{"formula": "MoTaN", "sg": "P4/nmm", "case": "-2.25% biaxial strain parallel to (110), zero out-of-plane strain", "xc": "MACE-MPA-0 (machine-learned potential)", "strain energy [meV atom⁻¹]": 28.84, "average in-plane stress (tensile positive) [GPa]": -18.52}
{"formula": "Ba3SrNb2O9", "sg": "P-3m1", "case": "-2% uniaxial strain along [0001]", "xc": "PBEsol", "average volume per atom [A^3/atom]": 15.3, "observed": "unstrained Ba3SrNb2O9 (P63/mmc): volume 16.33 Å³/atom (diffraction)"}
{"formula": "Cu2O", "sg": "Pn-3m", "case": "+2.4% biaxial strain in the (001) plane, other dimensions held", "xc": "PBEsol", "calculated Eg [eV]": 0.39, "observed": "unstrained Cu2O (Pn-3m): band gap 2.0 eV (bulk)"}
{"formula": "V₃Ga₃N₈", "sg": "P-6", "xc": "PBEsol", "unit-cell edge length a [Å]": 8.136, "c lattice constant [Å]": 3.136, "theoretical density [g cm⁻³]": 4.379, "average nearest-neighbour interatomic distance [Å]": 1.789, "shortest N nearest-neighbour distance [Å]": 1.731, "maximum first-shell bond length around nitrogen [Å]": 1.988}
{"formula": "Sc6Ni16Ge7", "sg": "Fm-3m", "xc": "PBE", "calculated gap between occupied and unoccupied bands at the sampled k-points (may overestimate the band gap, reported as 0 below 0.1 eV) [eV]": 0.00}
{"formula": "BiSn₂Ni₆Sb", "sg": "Pmm2", "xc": "r2SCAN", "DOS within ~0.2 eV of EF [states/eV per atom]": 0.492}
{"formula": "CuAgO₄", "sg": "Imma", "case": "-1% [010] uniaxial strain", "xc": "LDA", "net magnetization [μ_B/atom]": 0.00}
{"formula": "SiZr₂TiO₈", "sg": "I-4", "xc": "PBEsol", "effective mass of electrons [m_e]": 2.23}
{"formula": "SbGa2P2As", "sg": "Imm2", "xc": "PBEsol", "DOS within ~0.2 eV of EF [states/eV per atom]": 0.166}
{"formula": "Ga₉Co₂K", "sg": "P6/mmm", "xc": "PBEsol", "average volume per atom [A^3/atom]": 17.2}
{"formula": "Ba4Cr3SnO12", "sg": "C2/m", "xc": "r2SCAN", "net magnetization [μ_B/atom]": 0.09}
{"formula": "rubidium tetrachloroplatinate(II) (Rb₂PtCl₄)", "sg": "P4/mmm", "case": "constrained to the Cs₂PtCl₄ lattice", "xc": "PBE", "calculated Eg [eV]": 2.09}
{"formula": "ordered AlSe₀.₅S₀.₅", "case": "2D sheet, isotropic in-plane strain of +2%", "xc": "LDA", "CBM depth below vacuum [eV]": 4.12}
{"formula": "WTaSe₂Te₂", "sg": "P3m1", "xc": "r2SCAN+D3(BJ)", "calculated Eg [eV]": 0.00}
{"formula": "AlBAs₂", "sg": "R3m", "xc": "optB88-vdW", "Hill shear modulus [GPa]": 57.64, "E_VRH [GPa]": 140.4, "elastic stiffness coefficient c11 [GPa]": 154.9, "elastic stiffness coefficient c12 [GPa]": 38.38, "elastic stiffness coefficient c13 [GPa]": 38.41}
{"formula": "CrWV₂N₂", "sg": "P4mm", "case": "constrained to the Nb₂WCrN₂ lattice", "xc": "PBE", "remark": "doubtful", "DOS within ~0.2 eV of EF [states/eV per atom]": 0.687}
{"formula": "W2CoZn2O8", "sg": "C2/c", "xc": "PBE+U", "average volume per atom [A^3/atom]": 11.8}
{"formula": "CoAuAl3", "sg": "P3m1", "xc": "LDA", "unit-cell edge length a [Å]": 4.092, "c lattice constant [Å]": 5.076, "theoretical density [g cm⁻³]": 7.600, "average nearest-neighbour interatomic distance [Å]": 2.446}
{"formula": "ScZnInO4", "sg": "R3m", "case": "+3% biaxial strain in the (0001) plane", "xc": "LDA", "average volume per atom [A^3/atom]": 12.7}
{"formula": "GeSi7", "sg": "R3", "xc": "PBE", "DOS within ~0.2 eV of EF [states/eV per atom]": 0.093}
{"formula": "TaCd3", "sg": "Pm-3m", "case": "+0.5% biaxial strain in the (001) plane", "xc": "PBE", "average volume per atom [A^3/atom]": 19.9}
{"formula": "CoFe₂MnB₂", "sg": "Cm", "case": "biaxial ε∥ = +1.6%, (001) plane", "xc": "PBE", "net magnetization [μ_B/atom]": 0.94}
{"formula": "PbHCl", "sg": "P6₃/mmc", "xc": "PBEsol", "remark": "doubtful", "DOS within ~0.2 eV of EF [states/eV per atom]": 0.093}
{"formula": "Zr₂CaPbO₆", "sg": "P4/mmm", "xc": "PBEsol", "ΔEf [eV per atom]": -2.88}
{"formula": "Gd₆Mg₂₃C", "sg": "Fm-3m", "xc": "PBE+U", "average volume per atom [A^3/atom]": 24.3, "observed": "volume 24.47 Å³/atom (298 K, diffraction)"}
{"formula": "Ba₂GeTe₃", "sg": "P-3m1", "xc": "SevenNet-0 (machine-learned potential)", "average volume per atom [A^3/atom]": 37.6}
{"formula": "Ca3SSe2", "sg": "P-6m2", "xc": "PBE+D3", "B0 [GPa]": 53}
{"formula": "KYPb2O6", "sg": "I-42m", "xc": "mBJ", "calculated Eg [eV]": 0.56}
{"formula": "NiVP₂S₆", "sg": "C2", "xc": "r2SCAN+rVV10", "remark": "doubtful", "hole conductivity effective mass (directional harmonic mean) [m_e]": 2.265}
{"formula": "TlSbSeTe", "sg": "Pmm2", "xc": "PET-OMat-S (machine-learned potential)", "remark": "doubtful: it includes the strain energy of another functional's geometry", "ΔEf [eV per atom]": -0.16}
{"formula": "ordered Mg₀.₅Zn₀.₅O", "sg": "P3m1", "case": "biaxial ε∥ = +3%, (0001) plane", "xc": "LDA", "average volume per atom [A^3/atom]": 11.6}
{"formula": "K2Ge2CS", "sg": "P3m1", "case": "on the lattice of K2Sn2CS", "xc": "LDA", "calculated Eg [eV]": 0.00}